First-principles data

PBEsol run on Sc2PbSnO6 in R3 finished: min. optical phonon freq. at Γ (imag. as negative) = 81.68 cm⁻¹, average electronic part of the relative permittivity = 5.485, mean long-wavelength refractive index = 2.342, birefringence n_∥ − n_⊥ relative to the optic axis = -0.059
SevenNet-0 (machine-learned potential) run on stannite-type Cu2HgGeTe4 finished: min. optical phonon freq. at Γ (imag. as negative) = 38.03 cm⁻¹
r2SCAN+D3(BJ) run on α-TeO2, (110)-plane biaxial strain: -3% finished: min. optical phonon freq. at Γ (imag. as negative) = 61.04 cm⁻¹, average electronic part of the relative permittivity = 5.434, mean long-wavelength refractive index = 2.331 [measured: unstrained TeO2 (P41212): refractive index = 2.35; unstrained TeO2 (alpha, tetragonal paratellurite, P41212): electronic permittivity = 5.38 (single crystal, along c, 300 K, FT-IR reflectance)]
PBE0-1/3+SOC run on ordered Mg0.2Zn0.8Te in I-4m2 finished: min. optical phonon freq. at Γ (imag. as negative) = 39.03 cm⁻¹
HISS run on Ti2Sn in I4/mmm, at the lattice parameters of Hf2Sn finished: min. optical phonon freq. at Γ (imag. as negative) = -45.46 cm⁻¹
LDA run on CrF6 in R-3, 1 GPa finished: min. optical phonon freq. at Γ (imag. as negative) = 113.3 cm⁻¹
r2SCAN run on hexagonal InGaO3 in P63/mmc, (11-20)-plane biaxial strain: -0.8% finished: min. optical phonon freq. at Γ (imag. as negative) = 58.87 cm⁻¹, directionally averaged lattice thermal conductivity κ_L at 300 K = 25.29 W/m·K, basal-plane (⊥ c) lattice thermal conductivity at T = 300 K = 25.98 W/m·K, lattice thermal conductivity parallel to c (300 K) = 23.92 W/m·K, orientation-averaged phonon thermal conductivity at 300 K for isotopically pure material = 25.41 W/m·K
BEEF-vdW run on MoSe2 in R-3m finished: min. optical phonon freq. at Γ (imag. as negative) = 148.0 cm⁻¹